DFT results

Crystal	Symmetry	Case	measured	Method	Remark	Result
PbSeO₃	Pnma, orthorhombic	-	PbSeO3 (P21/m): volume = 16.00 Å³/atom (diffraction)	PBE	-	average volume per atom 17 Å³/atom
IrRuNaO₆	P312, trigonal	-	-	r²SCAN	-	density 5.96 g/cm³; energy relative to competing phases 36 meV/atom; cohesive energy Ec 4.57 eV per atom
NaCs₂TeBr₆	I4/mmm, tetragonal	-	-	r2SCAN+rVV10	-	net spin moment 0.0 μB per atom
Gd₂EuS₄	I-42d, tetragonal	-	-	PBE	-	net spin moment 1.0 μB per atom
ScKRb₂F₆	R3, rhombohedral	compare: structure	ScKRb2F6 (P21/c): volume = 18.17 Å³/atom (150 K, diffraction)	PBEsol	-	volume V from the PBE functional revised for solids (PBEsol) 19.24 Å³/atom; energy of formation ΔEf (GGA-PBEsol) -3.290 eV per atom
LiI	P6₃/mmc, hexagonal	-	LiI (NaCl structure, Fm-3m): band gap = 6.1 eV	HSE06	-	computed Eg (direct) 5.27 eV
Cr₉NiK₂S₁₆	P-1, triclinic	-	-	r²SCAN	the magnetic order is undecided	net spin moment 0.4 μB per atom
BaZrB₂O₆	R-3, rhombohedral	-	-	HSE06	-	computed Eg (direct) 6.16 eV; density 4.35 g/cm³; energy relative to competing phases -25 meV/atom
AgFrAt₂	P4/nmm, tetragonal	-	-	r2SCAN+rVV10	-	energy relative to competing phases 16 meV/atom
Pb2OI2	Ibam	-	-	HSE06	-	computed energy band gap 2.8 eV
InNiTh	P-62m, hexagonal	-	-	r²SCAN	-	modulus of rigidity 40 GPa; elastic modulus (E) 106 GPa
Li₃Al₂H₁₂B	Pnma, orthorhombic	-	-	DD-RSH-CAM	-	computed energy band gap 9.1 eV
kosmochlor (CrNaSi₂O₆)	-	-	ordered moment = 2.3 μB (for Cr)	r²SCAN	-	maximum local magnetic moment 2.40 μB; magnetization 0.33 T; energy of the lowest non-ferromagnetic order relative to the ferromagnetic state 1 meV per magnetic atom
γ-CuBr	F-43m, cubic	-	volume = 23.09 Å³/atom (diffraction)	r2SCANh	-	average volume per atom 23 Å³/atom
SnPtLa	Imm2, orthorhombic	-	-	r²SCAN	-	density 10.19 g/cm³; cohesive energy Ec 5.42 eV per atom; electronic density of states at the Fermi level N(EF) 0.445 per eV per atom
CrTiF5	C2/c	-	saturation moment per atom = 0.254 μB	r2SCAN+rVV10	-	net spin moment 0.0 μB per atom
Hg2OF2	C2/m	-	-	HSE06	-	computed energy band gap 1.8 eV
ZnBiO₂Cl	P4mm, tetragonal	-	-	HSE06+D3	-	enthalpy of formation -1.4 eV per atom
MnP2	Pnnm	-	-	PBE	-	density 4.84 g/cm³; energy relative to competing phases 38 meV/atom; cohesive energy Ec 4.08 eV per atom; electronic density of states at the Fermi level N(EF) 0.43 per eV per atom
Zn₃Na₄Ge₂P₃	P3m1, trigonal	-	-	the learned potential PET-MAD, at its own relaxed structure and not DFT's	-	MLIP-relaxed volume 20.64 Å³/atom; E_f (MLIP energies, MLIP-relaxed geometries) -0.437 eV per atom; formation energy with respect to competing phases, with relaxations and energies from the same ML interatomic potential 14 meV/atom
ScCuS₂	Cm, monoclinic	non-spin-polarized	-	r²SCAN	-	enthalpy of formation -1.5 eV per atom
sulvanite-type TaCu₃S₄	-	-	-	r2SCAN+rVV10	-	density 5.13 g/cm³; energy relative to competing phases -39 meV/atom; cohesive energy Ec 4.83 eV per atom
RhNiFe₇	P1, triclinic	-	-	r²SCAN	-	maximum local magnetic moment 2.95 μB; magnetization 2.30 T; Fermi-level spin polarization magnitude 45 %; energy of the lowest non-ferromagnetic order relative to the ferromagnetic state 111 meV per magnetic atom
Be₂SrF₆	P2, monoclinic	-	-	r²SCAN	-	density 3.23 g/cm³; energy relative to competing phases 55 meV/atom; cohesive energy Ec 5.36 eV per atom
Mo₃LiSe₃	Pcca, orthorhombic	-	-	HSE06	-	computed energy band gap 0.5 eV
Pb₂SrBaO₆	P2₁/m, monoclinic	-	-	r²SCAN	-	enthalpy of formation -1.9 eV per atom
MnTl₂Se₄	I-4, tetragonal	-	-	r²SCAN	-	enthalpy of formation -0.4 eV per atom
Pb₂C₂O₄F₂	C2/m, monoclinic	-	-	HSE06	-	computed energy band gap 4.2 eV
MnNbP	Pnma, orthorhombic	-	-	PBE	-	enthalpy of formation -0.8 eV per atom
MgSeO₃	R-3, rhombohedral	-	-	r2SCAN+rVV10	-	net spin moment 0.0 μB per atom
half-Heusler SnAuSc	F-43m, cubic	-	-	the RPA on formation and cohesion (on PBEsol's orbitals)	from white Sn	RPA energy of formation ΔEf -0.83 eV per atom
PtSiSb	P2₁3, cubic	-	-	r²SCAN	-	bulk modulus K 134 GPa